crystal  space group  system  functional  result  experiment
tetragonal Mn6AgZnC2  P4/mmm  -  PBEsol  D_calc 7.636 g/cm^3; mean distance to the closest neighbouring atom 2.081 angstrom; lattice parameter along the a axis 3.852 angstrom; unit-cell parameter c 7.725 angstrom; mean interatomic distance between carbon and its 6 nearest neighbouring atoms 1.929 angstrom  -
trigonal ordered Hg0.5Zn0.5S0.5Te0.5  P3m1  -  PBEsol  D_calc 6.634 g/cm^3; mean distance to the closest neighbouring atom 2.455 angstrom; lattice parameter along the a axis 4.226 angstrom; unit-cell parameter c 6.890 angstrom; mean interatomic distance between sulfur and its 4 nearest neighbouring atoms 2.518 angstrom  -
rhombohedral sodium niobate  R3c  -  PBE  D_calc 4.420 g/cm^3; mean distance to the closest neighbouring atom 2.001 angstrom; lattice parameter along the a axis 5.540 angstrom; unit-cell parameter c 13.90 angstrom; mean interatomic distance between sodium and its 6 nearest neighbouring atoms 2.494 angstrom  a = 5.486, c = 13.73 Å (84 K, diffraction); NaNbO3 (orthorhombic, Pbcm): density = 4.55 g/cm³
tetragonal CoRh  P4/mmm  superlattice, 3/3 stacking  PBE  D_calc 10.69 g/cm^3; mean distance to the closest neighbouring atom 2.543 angstrom; lattice parameter along the a axis 2.658 angstrom; unit-cell parameter c 10.68 angstrom; mean interatomic distance between cobalt and its 12 nearest neighbouring atoms 2.560 angstrom; mean interatomic distance between rhodium and its 12 nearest neighbouring atoms 2.667 angstrom  -
rhombohedral ordered Y3Al0.5Ga0.5C  R-3m  superlattice, 2/2 stacking  r2SCAN  D_calc 4.699 g/cm^3; mean distance to the closest neighbouring atom 2.635 angstrom; lattice parameter along the a axis 6.888 angstrom; unit-cell parameter c 33.75 angstrom; mean interatomic distance between gallium and its 12 nearest neighbouring atoms 3.440 angstrom; mean interatomic distance between aluminum and its 12 nearest neighbouring atoms 3.449 angstrom  -
orthorhombic Fe2NiPt  Pmmm  -  PBEsol  D_calc 12.47 g/cm^3; mean distance to the closest neighbouring atom 2.481 angstrom; lattice parameter along the a axis 2.613 angstrom; lattice parameter b 3.614 angstrom; unit-cell parameter c 5.151 angstrom; mean interatomic distance between nickel and its 12 nearest neighbouring atoms 2.554 angstrom  -
Hf3Ta3Ti2  Pmmm  1 + 1 superlattice  PBE  D_calc 12.56 g/cm^3; mean distance to the closest neighbouring atom 2.874 angstrom; lattice parameter along the a axis 3.461 angstrom; lattice parameter b 4.793 angstrom; unit-cell parameter c 9.357 angstrom; mean interatomic distance between tantalum and its 8 nearest neighbouring atoms 2.929 angstrom  -
anatase HfO2  I41/amd  -  PBE  D_calc 8.238 g/cm^3; mean distance to the closest neighbouring atom 2.066 angstrom; lattice parameter along the a axis 4.005 angstrom; unit-cell parameter c 10.58 angstrom; mean interatomic distance between hafnium and its 6 nearest neighbouring atoms 2.090 angstrom  HfO2 (phase not stated): density = 10.2 g/cm³